cubic SrTiO3 (Pm-3m); LDA; GH 127.5 GPa; Young's modulus (Voigt–Reuss–Hill average) 315.6 GPa; single-crystal elastic constant C11 379.2 GPa; single-crystal elastic constant C12 110.5 GPa; single-crystal elastic constant C44 123.2 GPa [experiment: shear modulus = 116.78 GPa (perovskite, cubic, 298 K, Hill average of single-crystal constants, ultrasonic pulse), Young's modulus = 267 GPa, C11 = 318.1 GPa (single crystal, 293 K, ultrasonic), C12 = 102.7 GPa (cubic, single crystal, 298 K), C44 = 120.8 GPa (cubic perovskite, single crystal, 295 K, resonant ultrasound spectroscopy)]
LiAsO₃ (R-3c); PBEsol; GH 25.05 GPa; Young's modulus (Voigt–Reuss–Hill average) 63.53 GPa; single-crystal elastic constant C11 110.5 GPa; single-crystal elastic constant C12 44.85 GPa; single-crystal elastic constant C13 10.04 GPa
CuAu-ordered Ga₀.₅Al₀.₅N; MACE-MPA-0 (machine-learned potential); GH 105.6 GPa; Young's modulus (Voigt–Reuss–Hill average) 262.8 GPa; single-crystal elastic constant C11 353.0 GPa; single-crystal elastic constant C12 36.15 GPa; single-crystal elastic constant C13 131.2 GPa; single-crystal elastic constant C33 235.8 GPa
ordered WS₁.₅Te₀.₅ (P-6m2), P3m1 order with 15% unlike pairs; PET-MAD-S 1.6+D3(BJ) (machine-learned potential); GH 44.66 GPa; Young's modulus (Voigt–Reuss–Hill average) 109.7 GPa; highest zone-center phonon frequency of the computed cell 427.0 cm^-1; energy relative to the P3m1 ordering with 20% unlike pairs -1.260 meV/atom; Poisson's ratio νH in the Hill approximation 0.228
HgCdMgTe₃ (P3m1); PBEsol; GH 13.06 GPa; Young's modulus (Voigt–Reuss–Hill average) 35.31 GPa; single-crystal elastic constant C11 62.23 GPa; single-crystal elastic constant C12 32.12 GPa; single-crystal elastic constant C13 26.95 GPa
Ge₃Hf₃N₈ (P-6); PET-OMAD-S (machine-learned potential); GH 37.29 GPa; Young's modulus (Voigt–Reuss–Hill average) 102.8 GPa; single-crystal elastic constant C11 183.8 GPa; single-crystal elastic constant C12 129.6 GPa; single-crystal elastic constant C13 90.20 GPa; single-crystal elastic constant C33 284.4 GPa
PtCo₄Mn₅ (P4/mmm); PET-OMat-S (machine-learned potential); GH 81.09 GPa; Young's modulus (Voigt–Reuss–Hill average) 214.0 GPa; single-crystal elastic constant C11 261.2 GPa; single-crystal elastic constant C12 137.8 GPa; single-crystal elastic constant C13 176.4 GPa; single-crystal elastic constant C33 295.1 GPa
CoMnB₂ (P2₁/m); MACE-MPA-0 (machine-learned potential) (remark: not the ground state); GH 148.2 GPa; Young's modulus (Voigt–Reuss–Hill average) 361.4 GPa; Poisson's ratio νH in the Hill approximation 0.220; longitudinal wave velocity of the polycrystalline aggregate 7.536 km s⁻¹; polycrystalline shear wave velocity 4.517 km s⁻¹; Debye characteristic temperature from elastic data 752.0 K